Computed values

Q: What does SevenNet-l3i5 (machine-learned potential) give for TiSn$_3$S$_4$Se$_4$ (C2/m) (biaxial ε$_∥$ = +1%, (010) plane)?
A: The mean atomic volume is 25.7 Å^3/atom.

Q: What does rev-vdW-DF2 give for SnMoS4 (P-6m2)?
A: The lowest q = 0 optical phonon frequency ν$_{opt}$ (minus sign if imaginary) is 28.60 1/cm.

Q: What does DFT (PBE) give for MgTaHg$_6$ (P$\bar{6}$m2)?
A: The D(E) averaged from about 0.2 eV below to about 0.2 eV above E$_F$ is 0.472 states/eV per atom.

Q: What does DFT (PBEsol) give for Au$_3$Cd (Fm$\bar{3}$m)?
A: The D(E) averaged from about 0.2 eV below to about 0.2 eV above E$_F$ is 0.275 states/eV per atom and the ⟨v$_F$⟩ is 13.96 10⁵ m/s.

Task: estimate the DFT (r2SCAN) result for tantalum monoarsenide (I4$_1$md) (biaxial ε$_∥$ = +1.5%, (110) plane).
Answer: mean atomic volume 17.8 Å^3/atom

Q: What does SevenNet-0 (machine-learned potential) give for rock-salt InAs (Fm-3m)?
A: The mean atomic volume is 23.8 Å^3/atom.
In the lab, InAs (F-43m) shows a volume of 27.79 Å³/atom (diffraction).

Q: What does DFT (r2SCAN) give for zirconium oxide (P4$_2$/nmc)?
A: The mean atomic volume is 11.3 Å^3/atom.
Measurements on it find a volume of 11.16 Å³/atom (diffraction).

Q: What does PBE+D3(BJ) give for MoSTe (P6$_3$mc)?
A: The B$_0$ is 59 GPa.

Q: What does DFT (LDA) give for zinc-blende aluminum monophosphide (+0.75% uniaxial strain parallel to [001])?
A: The total (electronic + ionic) dielectric constant is 10.5.
In experiments on unstrained AlP (zincblende, F-43m), the static permittivity is 9.8 (298 K).

Q: What does DFT (PBE) give for In$_4$Sb$_3$N (P$\bar{4}$3m)?
A: The ρ is 5.754 g/cm3, the average nearest-neighbor distance is 2.503 Å, the cell parameter a is 6.232 Å and the mean N-site bond distance (CN = 4) is 2.289 Å.

Q: What does DFT (PBEsol) give for ZrTi3Si3Ge (Pm) (-3% biaxial strain in the (001) plane)?
A: The D(E) averaged from about 0.2 eV below to about 0.2 eV above E$_F$ is 0.378 states/eV per atom and the direction-averaged in-plane stress σ$_{ip}$ (positive for tension) is -8.509 GPa.

Task: estimate the DFT (PBEsol) result for ordered Ge$_{0.5}$SiSn$_{0.5}$C (Imm2).
Answer: cell parameter a 3.110 Å, unit-cell edge length b 11.40 Å, cell length c 4.980 Å, ρ 5.106 g/cm3, average nearest-neighbor distance 2.043 Å and shortest center-to-vertex distance in the Ge coordination polyhedron 2.451 Å

Task: estimate the optB88-vdW result for ordered Ta$_{0.75}$Nb$_{0.25}$C (Cmmm).
Answer: calculated band gap 0.00 eV

Q: What does DFT (r2SCAN) give for ordered Hf$_{0.4}$Zr$_{0.6}$N (C2/m)?
A: The D(E) averaged from about 0.2 eV below to about 0.2 eV above E$_F$ is 0.310 states/eV per atom.

Q: What does DFT (r2SCAN) give for ordered Ga$_{0.5}$Al$_{0.5}$As (Pmc2$_1$)?
A: The E$_f$ is -0.53 eV atom⁻¹.

Task: estimate the DFT (PBE) result for MnCuCd2 (P4/mmm) (-1.2% biaxial strain in the (001) plane).
Answer: magnetization M 0.95 Bohr magnetons per atom

Q: What does DFT (PBE) give for TiV$_2$NbO$_8$ (Pmmm) (-1.6% uniaxial strain parallel to [100])?
A: The mean atomic volume is 10.7 Å^3/atom.

Task: estimate the PET-OMat-S (machine-learned potential) result for SrCu$_2$O$_2$ (I4$_1$/amd).
Answer: mean atomic volume 15.0 Å^3/atom

Q: What does DFT (PBEsol) give for Mn3Ga (Pm) (+0.75% biaxial strain in the (001) plane)?
A: The magnetization M is 0.00 Bohr magnetons per atom.
Measurements on unstrained Mn3Ga (D022, I4/mmm) find a saturation moment per atom of 0.26 μB.

Q: What does PBE+D3(BJ) give for zirconium chloride (P2/c) (biaxial ε$_∥$ = +2.4%, (010) plane)?
A: The cell parameter a is 6.477 Å, the unit-cell edge length b is 7.289 Å, the cell length c is 6.357 Å, the ρ is 2.722 g/cm3, the average nearest-neighbor distance is 2.401 Å and the shortest center-to-vertex distance in the Zr coordination polyhedron is 2.327 Å.
As measured, ZrCl4 (P2/c) has a = 6.361, b = 7.407, c = 6.256 Å (X-ray diffraction, on the paper's own axes). As measured, unstrained ZrCl4 (monoclinic, P2/c) has a density of 2.8 g/cm³.

Q: What does MACE-MPA-0 (machine-learned potential) give for ordered CdS$_{0.5}$Se$_{0.375}$Te$_{0.125}$ (P3m1)?
A: The lowest q = 0 optical phonon frequency ν$_{opt}$ (minus sign if imaginary) is 16.63 1/cm.

Task: estimate the DFT (PBE) result for Fe$_2$Co$_3$Pt$_3$ (P$\bar{4}$m2).
Answer: mean atomic volume 13.1 Å^3/atom

Q: What does r²SCAN+D3(BJ)-ATM give for InB$_3$N$_4$ (Imm2)?
A: The calculated band gap is 0.29 eV.

Q: What does DFT (PBEsol) give for PbGeSi (Imma)?
A: The E$_f$ is 0.28 eV atom⁻¹.